Calculated properties

Within r2SCAN+D4, In2AlBAs4 in Amm2 (on the lattice of In2AlBP4) (remark: doubtful: the gap is so narrow that the bands may be crossed or inverted) is found to have a theoretical electronic band gap of 0.10 eV.
Nb3WCN2 in Imm2, No. 44 was studied in PBEsol+DMFT, where its theoretical electronic band gap equals 0.00 eV.
Within HSE06, Mg2ZnS3 in P63/mcm, No. 193 (cell parameters taken from Mg2ZnSe3) is found to have a theoretical electronic band gap of 3.05 eV.
Within HSE06, ordered Ge0.5Sn0.5S2 in I-4, No. 82 is found to have a theoretical electronic band gap of 3.40 eV.
Li2MgGeSe2S2 in C2 was studied in B3PW91, where its theoretical electronic band gap equals 3.81 eV.
TaCrC in P3m1, No. 156 was studied in HSE12, where its theoretical electronic band gap equals 0.00 eV.
Within r2SCANh, HfSSe in P-3m1 is found to have a theoretical electronic band gap of 1.53 eV.
Within PBEsol, rock-salt MgSe (uniaxial [001] strain of +2.4%) is found to have a theoretical electronic band gap of 1.63 eV. Experimentally, unstrained MgSe (zinc blende, F-43m) has a band gap of 4.05 eV (300 K).
Within M06-SX, Be2SnSiP4 in I-4, No. 82 (+2% (001) biaxial strain) is found to have a theoretical electronic band gap of 1.87 eV.
Within GLLB-SC, rutile HfO2 in P42/mnm is found to have a theoretical electronic band gap of 6.99 eV. When HfO2 (phase not stated) is measured, the band gap is 5.68 eV.
Cu2In2Se3S in C2, No. 5 (pressure: 4 GPa) was studied in r²SCAN, where its theoretical electronic band gap equals 0.29 eV. When CuInSe1.5S0.5 (alloy, I-42d) is measured, the band gap is 1.1 eV (film, 295 K, optical transmission).
In4NPAs2 in P3m1, No. 156 (biaxially strained by +3% in the (10-10) plane, cell otherwise fixed) was studied in PBEsol, where its theoretical electronic band gap equals 0.00 eV.
Within LDA, Pb4MgS3Se2 in I4mm, No. 107 is found to have a theoretical electronic band gap of 0.67 eV.
Sc3In3GaN7 in R3m, No. 160 (+1% (0001) biaxial strain) was studied in HSE06, where its theoretical electronic band gap equals 1.75 eV.
TiCu2Pd in P4/mmm, No. 123 was studied in r2SCAN+rVV10, where its theoretical electronic band gap equals 0.00 eV.
La2Hf2O7 in Fd-3m, No. 227 (cell parameters taken from Lu2Hf2O7) was studied in HSE06, where its theoretical electronic band gap equals 5.90 eV. As measured, La2Hf2O7 (Fd-3m) has a band gap of 5.6 eV (film, photoconductivity).
Na3HgF6 in R3, No. 146 (pressure: 16 GPa) was studied in HSE12s (remark: doubtful: a missing or small moment may come from starting with too little spin, or none), where its theoretical electronic band gap equals 0.00 eV.
Sn2O3 in P21/c, No. 14 (-1.5% (001) biaxial strain) was studied in r²SCAN, where its theoretical electronic band gap equals 1.63 eV.
layered LiMoO2 in R-3m, No. 166 (pressure: 6 GPa) was studied in PBEsol+DMFT, where its theoretical electronic band gap equals 0.00 eV.
AlP in P42/mnm, No. 136 was studied in sX-LDA, where its theoretical electronic band gap equals 2.07 eV. When AlP (F-43m) is measured, the band gap is 2.45 eV (300 K, indirect absorption edge).
Within LDA (VWN), InAl2GaAs2Sb2 in Pm is found to have a theoretical electronic band gap of 0.00 eV.
BaRu2S4O2 in C2, No. 5 (cell parameters taken from CaRu2S4O2) was studied in PBEsol+DMFT, where its theoretical electronic band gap equals 0.00 eV.
Within PBEsol+DMFT, VCdI4 in C2/m, No. 12 is found to have a theoretical electronic band gap of 2.09 eV.
Within HSE06+D3(BJ), 2H-NbSe2 in P63/mmc (+1.5% shear strain between [1-100] and [0001]) is found to have a theoretical electronic band gap of 0.00 eV. As measured, unstrained NbSe2 (P63/mmc) has a band gap of 0 eV (a metal, no gap).
PdTa2S4Se2 in C2/m, No. 12 was studied in rVV10, where its theoretical electronic band gap equals 0.00 eV.
Sr2NCl in R-3m, No. 166 (cell parameters taken from Ba2NCl) was studied in HSE06, where its theoretical electronic band gap equals 2.31 eV.
Within HSE06, Rb2Pt in Fm-3m, No. 225 is found to have a theoretical electronic band gap of 2.35 eV.
Within HSE06, Ag2HgSiSe4 in Pmn21, No. 31 (cell parameters taken from Ag2HgSiS4) is found to have a theoretical electronic band gap of 1.40 eV.
chalcopyrite ZnSnN2 in I-42d, No. 122 was studied in HSE06, where its theoretical electronic band gap equals 1.23 eV.
InAl4SbAs4 in R3m, No. 160 was studied in HSEsol+SOC, where its theoretical electronic band gap equals 1.14 eV.
Within LDA, GeSnSSe in R-3m is found to have a theoretical electronic band gap of 0.00 eV.
ordered In0.8Ga0.2N in C2/m, No. 12 was studied in HSE06, where its theoretical electronic band gap equals 1.24 eV. Experiment gives In0.8Ga0.2N (alloy, P63mc) a band gap of 0.98 eV (film, 10 K, photoluminescence).